With SevenNet-l3i5 (machine-learned potential), we obtain for Nb2TiHfO8 in Cm, no. 8 a mean atomic volume of 13 A^3/atom.

Calculations on Pb3SSe2 in Immm, no. 71 with PET-OMat-S (machine-learned potential) yield a mean atomic volume of 29 A^3/atom.

With DFT-PBEsol, we obtain for In4B2AsP5 in Cm, no. 8 a mean atomic volume of 20 A^3/atom.

Calculations on face-centered cubic palladium with DFT-PBE yield a mean atomic volume of 15 A^3/atom. Experiment gives Pd (Fm-3m) a volume of 14.75 Å³/atom (diffraction).

With DFT-PBEsol, we obtain for Al6Ag in C2/m, no. 12 a mean atomic volume of 16 A^3/atom.

Calculations on Ti2CsCP in P4mm, no. 99 with DFT-PBE yield a mean atomic volume of 25 A^3/atom.

With MACE-MPA-0 (machine-learned potential), we obtain for YScTaNbO8 in P2 a mean atomic volume of 13 A^3/atom.

With DFT-PBEsol, we obtain for SnHfGeSi3N8 in Pm, no. 6 a mean atomic volume of 12 A^3/atom.

With DFT (r2SCAN), we obtain for Ga2BAs3 in P3m1, no. 156 a mean atomic volume of 20 A^3/atom.

With DFT-PBEsol, we obtain for V2ZrSi6 in C222, no. 21 a mean atomic volume of 14 A^3/atom.

Calculations on NbTiO4 in Cmmm, no. 65 with DFT-PBEsol yield a mean atomic volume of 11 A^3/atom.

Calculations on W2AgYO8 in C2/m, no. 12 with DFT-PBEsol yield a mean atomic volume of 12 A^3/atom.

With DFT-PBEsol, we obtain for ZnK4PAs in R3m, no. 160 a mean atomic volume of 34 A^3/atom.

Calculations on SiO2 in P6222 with DFT (r2SCAN) yield a mean atomic volume of 14 A^3/atom. Experimentally, it has a volume of 13.23 Å³/atom (diffraction).

With DFT-PBE, we obtain for Nb2CN in P4/mmm, no. 123 a mean atomic volume of 11 A^3/atom.

Calculations on VMgPO6 in Cm, no. 8 with PET-MAD-S 1.6 (machine-learned potential) yield a mean atomic volume of 12 A^3/atom.

Calculations on Cs2SnPbI6 in Pmn21 with PET-OMat-S (machine-learned potential) yield a mean atomic volume of 48 A^3/atom.

Calculations on InAlZnSe4 in I-4, no. 82 with DFT (LDA) yield a mean atomic volume of 24 A^3/atom.

With PBE+D3(BJ), we obtain for BiSbTe3 in P2_1/m, no. 11 a mean atomic volume of 33 A^3/atom.

Calculations on In4Te3S in Pm with PBE+D3(BJ) yield a mean atomic volume of 33 A^3/atom.

Calculations on PtRu in P-6m2, no. 187 with PET-OMat-S (machine-learned potential) yield a mean atomic volume of 15 A^3/atom.

With DFT-PBEsol, we obtain for Al3CuAg in P3m1, no. 156 a mean atomic volume of 16 A^3/atom.

Calculations on In2SeS in R3m with PBE+D3(BJ) yield a mean atomic volume of 28 A^3/atom.

Calculations on alpha-tungsten with DFT-PBE yield a mean atomic volume of 16 A^3/atom. In the lab, W (Im-3m) shows a volume of 15.85 Å³/atom (298 K, diffraction).

With PET-OMat-S (machine-learned potential), we obtain for cubic lanthanum ferrite a mean atomic volume of 12 A^3/atom. As measured, LaFeO3 (Pnma) has a volume of 12.11 Å³/atom (diffraction).

Calculations on NaH2OCl in Cmcm with DFT (r2SCAN) yield a mean atomic volume of 14 A^3/atom.

With r2SCAN+rVV10, we obtain for TaFeSe4 in Cm, no. 8 a mean atomic volume of 21 A^3/atom.

With DFT-PBEsol, we obtain for purple plague (AuAl2) in Fm-3m, no. 225 a mean atomic volume of 18 A^3/atom. Experimentally, AuAl2 (Fm-3m) has a volume of 18.00 Å³/atom (diffraction).

With PET-OMAD-S (machine-learned potential), we obtain for WTi2Si3Ge3 in C2, no. 5 a mean atomic volume of 14 A^3/atom.

Calculations on Mg4Na3RbF12 in Im-3m, no. 229 with DFT-PBE yield a mean atomic volume of 13 A^3/atom.

Calculations on Fe3Mn in C2/m, no. 12 with DFT (LDA) yield a mean atomic volume of 10 A^3/atom.

Calculations on auric oxide in Fdd2, no. 43 with DFT-PBEsol yield a mean atomic volume of 13 A^3/atom. Experiment gives it a volume of 12.95 Å³/atom (diffraction).